{"formula": "KScS2", "sg": "R-3m", "xc": "r²SCAN+D3(BJ)-ATM", "V/N [Å3/atom]": 22.7, "lab value": "volume = 22.76 Å³/atom (292 K, diffraction)"}
{"formula": "Nb3Rh", "sg": "Pm-3n", "xc": "DFT-PBEsol", "V/N [Å3/atom]": 16.7, "lab value": "volume = 16.73 Å³/atom (diffraction)"}
{"formula": "lithium persulfide", "sg": "P-1, no. 2", "xc": "DFT (LDA)", "V/N [Å3/atom]": 16.6}
{"formula": "Sn8CSi", "sg": "I-4, no. 82", "xc": "DFT (r2SCAN)", "V/N [Å3/atom]": 28.9}
{"formula": "TlRb2I3", "sg": "Immm, no. 71", "case": "(001)-plane biaxial strain: -1.5%", "xc": "DFT-PBEsol", "V/N [Å3/atom]": 45.1}
{"formula": "TiSHI", "sg": "R3m, no. 160", "xc": "PET-OMat-S+D3(BJ) (machine-learned potential)", "V/N [Å3/atom]": 16.6}
{"formula": "AlInLa", "sg": "P63/mmc, no. 194", "xc": "DFT-PBEsol", "V/N [Å3/atom]": 25.1}
{"formula": "AuCaP", "sg": "Cmcm, no. 63", "xc": "hybrid DFT (HSE06)", "V/N [Å3/atom]": 20.9, "lab value": "AuCaP (P63/mmc): volume = 20.47 Å³/atom (diffraction)"}
{"formula": "hafnium monosulfide", "sg": "I41md, no. 109", "xc": "r²SCAN+rVV10", "V/N [Å3/atom]": 17.0}
{"formula": "SnGeSi", "sg": "P-3m1, no. 164", "case": "(0001)-plane biaxial strain: +4.5%", "xc": "DFT-PBEsol", "V/N [Å3/atom]": 27.2}
{"formula": "MgCd2HgS4", "sg": "Pm", "case": "+2.4% uniaxial strain along [001]", "xc": "DFT-PBEsol", "V/N [Å3/atom]": 24.5}
{"formula": "InMoO4F", "sg": "C2/m", "case": "+1.5% uniaxial strain along [001]", "xc": "DFT (r2SCAN)", "V/N [Å3/atom]": 17.2}
{"formula": "NbW3", "sg": "Immm", "case": "at 8 GPa", "xc": "r²SCAN+SOC", "V/N [Å3/atom]": 15.9}
{"formula": "NiIrMnMo", "sg": "Pmmm, no. 47", "xc": "MACE-MPA-0 (machine-learned potential)", "V/N [Å3/atom]": 13.2}
{"formula": "Al2Mn2LaC", "sg": "P4/mmm, no. 123", "xc": "MACE-MPA-0 (machine-learned potential)", "V/N [Å3/atom]": 15.2}
{"formula": "Y3InS", "sg": "Pm-3m", "xc": "DFT (r2SCAN)", "V/N [Å3/atom]": 27.4}
{"formula": "Bi4Mg2SrBa2", "sg": "C2/m, no. 12", "xc": "PET-OMAD-S (machine-learned potential)", "V/N [Å3/atom]": 34.4}
{"formula": "L12 Pd3Ti", "case": "(111)-plane biaxial strain: +1.5%", "xc": "hybrid DFT (HSE06)", "V/N [Å3/atom]": 15.0, "lab value": "unstrained Pd3Ti (Pm-3m): volume = 13.94 Å³/atom (diffraction)"}
{"formula": "PdRuLa2", "sg": "P4/mmm, no. 123", "xc": "DFT-PBEsol", "V/N [Å3/atom]": 22.5}
{"formula": "Rh2CoY2Ge", "sg": "C2/m, no. 12", "xc": "DFT-PBEsol", "V/N [Å3/atom]": 16.6}
{"formula": "Ge2BiInTe5", "sg": "Cm, no. 8", "xc": "rev-vdW-DF2", "V/N [Å3/atom]": 32.3}
{"formula": "Ru4Sr2Ge2AsP", "sg": "Amm2, no. 38", "xc": "MACE-MPA-0 (machine-learned potential)", "V/N [Å3/atom]": 19.5}
{"formula": "Al3PAsSb", "sg": "Cm, no. 8", "xc": "hybrid DFT (HSE06)", "V/N [Å3/atom]": 24.1}
{"formula": "V2Cu2C", "sg": "R-3m", "xc": "DFT-PBEsol", "V/N [Å3/atom]": 11.3}